## TiPt₂S₃Se₃ in R3, No. 146, on the lattice of TiSn2S3Se3
r²SCAN+rVV10 results
calculated direct gap E_g,dir: 1.141 eV

## La₃Mg₄Lu in P4/mmm, No. 123
rMS-RPBEl results
density of states N(E) averaged over approximately E_F ± 0.2 eV: 0.956 states/eV per atom

## C₁₄H₈N₂Se₃ in Pca2₁, No. 29
rVV10 results
cell volume per atom: 12.0 Å³/atom
experiment: volume 12.67 Å³/atom (296 K, diffraction)

## ordered MgS₀.₅Te₀.₅ in Pmc2₁, No. 26
r²SCAN-L results
cell volume per atom: 27.2 Å³/atom

## Al5As4Bi in I-4
GFN1-xTB (tight binding) results
remark: without LO-TO splitting
highest phonon wavenumber at q = 0 (without LO–TO splitting): 336 1/cm

## HfZr₂N₂ in Immm, No. 71
PBEsol results
cell volume per atom: 14.1 Å³/atom

## Hf₄N₃ in C2/m, No. 12
HISS results
cell volume per atom: 13.1 Å³/atom

## CuPbF₆ in P3, No. 143
r2SCAN results
D_calc: 5.798 g cm⁻³
mean nearest-neighbor separation: 1.993 Å
unit-cell parameter a: 5.152 Å
lattice parameter c: 14.38 Å

## Zr₄TiC₂Se in P6̄m2, No. 187
LDA results
remark: doubtful: it includes the strain energy of another functional's geometry
enthalpy of formation: -0.84 eV atom⁻¹

## RhCoPtAl in Pmmm, No. 47, spins up-up-down
PBEsol results
magnetic moment: 0.16 μB/atom

## delafossite CuGaO2 in R-3m, +1.5% uniaxial strain along [11-20], other dimensions held
PBEsol results
E_strained − E_unstrained: 1.593 meV/atom
uniaxial stress (tension positive): 3.457 GPa

## K₂InBiI₆ in R3, No. 146
PET-MAD-S 1.6 (machine-learned potential) results
cell volume per atom: 46.8 Å³/atom